DFT (r2SCAN) gives Ca₂Ge₃O₈ in R3̄c a density ρ of 4.63 g/cm³, a decomposition energy ΔEd (compound minus competing phases) of 81 meV/atom and an atomization energy per atom of 5.26 eV/atom.
DD-RSH-CAM predicts that Mg₂PN₃ in Cmc2₁ has a calculated difference between the lowest direct and fundamental band gaps (E_dir − Eg) in DD-RSH-CAM of 0.86 eV.
r2SCAN+rVV10 gives CsMo3Te3 in P63/m a modulus of elasticity in shear of 18 GPa and an E of 46 GPa.
r2SCAN+U predicts that Li4Mn9O20 in P-1 has a heat of formation of -1.96 eV/atom.
As measured, CaCu3Ti4O12 (Im-3) has a bulk modulus of 212 GPa (powder, energy-dispersive X-ray diffraction to 46 GPa at room temperature). r2SCAN+U predicts that calcium copper titanate (CaCu₃Ti₄O₁₂) in Im3̄ has a compression modulus of 227 GPa.
HSEsol gives barium beryllium oxide (BaBeO₂) in R3̄c a heat of formation of -2.82 eV/atom.
DFT (r2SCAN) gives a neutral Cd vacancy (V_{Cd}) in cesium cadmium arsenide (CsCdAs) in P6₃/mmc (cadmium-rich environment) a ΔEf of 2.09 eV.
DFT (r2SCAN) gives Sn₂In₅Sc₃Zn₂O₁₈ in P3 a calculated Eg^dir of 2.68 eV.